alunite (KAl3(SO4)2(OH)6) was studied in r2SCANh, where its polycrystalline shear modulus G equals 53.1 GPa, its orientation-averaged Young's modulus equals 125 GPa, its orientation-averaged Poisson's ratio equals 0.179, its second-order elastic constant C11 equals 195 GPa, its second-order elastic constant C12 equals 50.0 GPa and its second-order elastic constant C13 equals 25.5 GPa. LiCrGe2O6 pyroxene was studied in AM05, where its polycrystalline shear modulus G equals 56.4 GPa, its orientation-averaged Young's modulus equals 143 GPa, its orientation-averaged Poisson's ratio equals 0.264, its second-order elastic constant C11 equals 186 GPa, its second-order elastic constant C12 equals 82.7 GPa and its second-order elastic constant C13 equals 67.1 GPa. Within LAK, B1 strontium oxide is found to have a polycrystalline shear modulus G of 61.0 GPa, an orientation-averaged Young's modulus of 150 GPa, an orientation-averaged Poisson's ratio of 0.233, a second-order elastic constant C11 of 184 GPa, a second-order elastic constant C12 of 49.0 GPa and a second-order elastic constant C13 of 49.0 GPa. When it is measured, the shear modulus is 58.72 GPa (rock salt, single crystal, 300 K, Hill average from single-crystal constants, ultrasonic pulse), the Young's modulus is 143 GPa (cubic, polycrystal, 293 K, isotropic average from single-crystal data), the Poisson's ratio is 0.21 (cubic, 293 K, polycrystal average from single-crystal data), the C11 is 173 GPa (NaCl type, single crystal, 298 K, adiabatic) and the C12 is 45 GPa (NaCl type, single crystal, 298 K). Within rev-vdW-DF2, cubic uranium dioxide is found to have a polycrystalline shear modulus G of 93.5 GPa, an orientation-averaged Young's modulus of 244 GPa, an orientation-averaged Poisson's ratio of 0.307, a second-order elastic constant C11 of 384 GPa, a second-order elastic constant C12 of 124 GPa and a second-order elastic constant C13 of 124 GPa. Experiment gives it a shear modulus of 87 GPa (ceramic, 298 K), a Young's modulus of 192.9 GPa (ceramic, 298 K, density 10.37 g/cm3), a Poisson's ratio of 0.319 (cubic, polycrystal, 293 K), a C11 of 396 GPa (cubic, single crystal, 298 K) and a C12 of 121 GPa (fluorite, single crystal). Within BLYP, ScAlO3 perovskite [Pnma] is found to have a polycrystalline shear modulus G of 109 GPa, an orientation-averaged Young's modulus of 276 GPa, an orientation-averaged Poisson's ratio of 0.264, a second-order elastic constant C11 of 406 GPa, a second-order elastic constant C12 of 138 GPa and a second-order elastic constant C13 of 115 GPa. In experiments on it, the shear modulus is 140 GPa (perovskite, isotropic aggregate value). Within SCAN, gamma-Ge3N4 [Fd-3m] is found to have a polycrystalline shear modulus G of 182 GPa, an orientation-averaged Young's modulus of 435 GPa, an orientation-averaged Poisson's ratio of 0.199, a second-order elastic constant C11 of 399 GPa, a second-order elastic constant C12 of 162 GPa and a second-order elastic constant C13 of 162 GPa. Experiment gives it a shear modulus of 188 GPa (laser ultrasonics). tetragonal silver gallium sulfide was studied in HSEsol, where its polycrystalline shear modulus G equals 23.4 GPa, its orientation-averaged Young's modulus equals 63.6 GPa, its orientation-averaged Poisson's ratio equals 0.356, its second-order elastic constant C11 equals 97.1 GPa, its second-order elastic constant C12 equals 64.3 GPa and its second-order elastic constant C13 equals 63.7 GPa. As measured, it has a shear modulus of 19 GPa, a Young's modulus of 52 GPa, a Poisson's ratio of 0.37, a C11 of 86.5 GPa (chalcopyrite), a C12 of 58.4 GPa (tetragonal, single crystal, 298 K) and a C13 of 59.2 GPa (chalcopyrite, Brillouin scattering). Within optB88-vdW, YbTe [Fm-3m] is found to have a polycrystalline shear modulus G of 29.2 GPa, an orientation-averaged Young's modulus of 70.9 GPa, an orientation-averaged Poisson's ratio of 0.213, a second-order elastic constant C11 of 109 GPa, a second-order elastic constant C12 of 7.1 GPa and a second-order elastic constant C13 of 7.1 GPa.